Simulation summary

* SrReO3 [C2/m], V substituting for Re, 1 in 6: DFT (PBEsol) net spin moment of the cell 2 μB, largest spin moment on one atom 0.437 μB
* ordered Ge₂.₅Si₁.₅C [Imm2]: HSE06 hybrid DFT density of states within about 0.2 eV of the Fermi level 0.054 states/eV per atom
* In₄Sn₄BiSb₃ [P4̄3m]: r²SCAN+D3(BJ) (remark: doubtful: it includes the strain energy of another functional's geometry) formation energy 0.19 eV/atom
* RbKCa₂Sb₂ [P4mm]: r2SCAN meta-GGA calculated widest gap near the Fermi level 1.917 eV, calculated gap between filled and empty levels 1.917 eV
* In₄NAs₃ [Amm2]: SOGGA density of states within about 0.4 eV of the Fermi level 0.186 states/eV per atom
* SrRuOsO₆ [P312], point defect N_{O}, with 16.7% nitrogen: r2SCAN meta-GGA (remark: doubtful) largest spin moment on one atom 1.149 μB
* SrPtAu₁₁ [P1̄], point defect Hᵢ[0], 26-atom cell, chemical potentials of the pure elements: r²SCAN+SOC (remark: doubtful: it includes the strain energy of another functional's geometry) formation energy 0.41 eV
* (001)-oriented ordered Hf₀.₈Ti₀.₂N surface [I4/m], 8.9 Å thick: PET-OMat-S (machine-learned potential) surface energy 1.11 J/m2
* CuSn2GaO4 [C2/m], neutral Cu-on-Sn antisite, 32-atom cell: r2SCAN meta-GGA net spin moment of the cell 1 μB, largest spin moment on one atom 0.585 μB
* Heusler Co₂MnGa, point defect As_{Mn}, with 12.5% arsenic: DFT (PBEsol) density of states within about 0.4 eV of the Fermi level 0.642 states/eV per atom, spin polarisation near the Fermi level 56.09 %, net spin moment of the cell 30.58 μB, largest spin moment on one atom 2.768 μB
* (110)-oriented In₃NP₂ surface [Cmc2₁], 3.8 Å thick: HISS calculated band gap 3.21 eV
* Ba₃MgFe₂O₉ [P3̄m1], point defect V_{Fe}[0], 30-atom cell, chemical potentials of the pure elements: DFT (PBEsol) formation energy 8.96 eV
* MgAg₂SiSe₄ [I4̄2m], point defect B_{Si}, on 1 of 4 sublattice sites: r2SCAN meta-GGA lattice constant a 5.703 Å, lattice constant c 12.04 Å, mean distance from the doped site to its 4 nearest neighbours 2.084 Å, change in volume per atom -2.612 %
* YIn₃Te₄ [R3̄m], point defect V_{In}[0] (site 1 of 2), 32-atom cell, chemical potentials of the pure elements: DFT (PBEsol) formation energy 0.79 eV
* (110)-oriented TaPt₈ surface [I4/mmm], 17.7 Å thick: HSE06 hybrid DFT density of states within about 0.2 eV of the Fermi level 0.708 states/eV per atom
* Zr5AlPb2 [I4/mcm]: DFT (PBEsol) formation energy -0.40 eV/atom
* K3F2Br [Immm], (100) surface, 12.8 Å film: HSE12 (remark: doubtful: it includes the strain energy of another functional's geometry) surface energy 0.28 J/m2
* ScHfPtPd [F4̄3m], point defect Pt_{Hf}[0], 32-atom cell, chemical potentials of the pure elements: DFT (PBEsol) formation energy -0.78 eV
* alpha-Sn: r²SCAN-L density of states within about 0.4 eV of the Fermi level 0.067 states/eV per atom
* TaAsO₅, film with its surfaces parallel to the (100) planes, ~10 Å thick, indexed on the ordered crystal's axes, outermost O replaced by S: DFT (PBEsol) (remark: doubtful) electron affinity 4.88 eV
* NbMoAg₂Al₄ [Pmm2], point defect Cu_{Ag} (next to 2 Ag, 6 Al, 2 Mo and 2 Nb), on 1 of 8 sublattice sites: HSE06 hybrid DFT density of states within about 0.4 eV of the Fermi level 0.490 states/eV per atom
* ordered NaBr₀.₂I₀.₈ [I4/mmm], point defect S_{I} (site 2 of 2), on 1 of 12 sublattice sites: HSE06 hybrid DFT lattice constant a 4.514 Å, lattice constant c 31.70 Å, mean distance from the doped site to its 6 nearest neighbours 3.035 Å, change in volume per atom -1.626 %
* TlTe [C2/c], point defect Pb_{Tl}, on 1 of 16 sublattice sites: HISS (remark: doubtful) density of states within about 0.4 eV of the Fermi level 0.120 states/eV per atom
* NbV₃O₈ [Cm]: r2SCAN meta-GGA density of states within about 0.4 eV of the Fermi level 0.255 states/eV per atom, spin polarisation near the Fermi level 99.96 %, largest spin moment on one atom 1.325 μB
* (112̄0)-oriented Cr₂AlC surface [R3̄m], 5.6 Å thick: HSE06 hybrid DFT density of states within about 0.2 eV of the Fermi level 0.246 states/eV per atom, spin polarisation near the Fermi level 19.49 %, largest spin moment on one atom 2.911 μB
* (110)-oriented NbVMo₂ surface [Fm3̄m], 8.8 Å thick: r²SCAN+SOC density of states within about 0.2 eV of the Fermi level 0.918 states/eV per atom
* Mn₂Rh₃Ge, film with its surfaces parallel to the (010) planes, ~13 Å thick, indexed on the ordered crystal's axes, outermost Mn replaced by Fe: DFT (PBEsol) work function 4.80 eV
* Ba₂Pt₃AuGa₄ [P4̄m2], point defect V_{Pt}[0] (4-fold site), simulation box of 30 atoms: DFT (PBEsol) density of states within about 0.4 eV of the Fermi level 0.591 states/eV per atom
* MnCo₃B₂ [Fmm2], point defect Co_{B}[0], 36-atom cell, chemical potentials of the pure elements: HSE06 hybrid DFT (remark: doubtful: it includes the strain energy of another functional's geometry) formation energy 3.24 eV
* BaSr₂Mn₂Si₄O₁₄ [C2], point defect V_{Mn}[0] (4-fold site), simulation box of 46 atoms: r²SCAN+rVV10 calculated widest gap near the Fermi level 0.781 eV, calculated gap between filled and empty levels 0.781 eV
* NbV₅W₄ [P4/mmm]: r2SCAN meta-GGA density of states within about 0.2 eV of the Fermi level 0.986 states/eV per atom
* Li₂ZrO₃ [Cmmm]: HSE06 hybrid DFT calculated band gap 5.16 eV [experiment: Li2ZrO3 (C2/c): smallest direct gap 5.5 eV (powder, UV-vis diffuse reflectance)]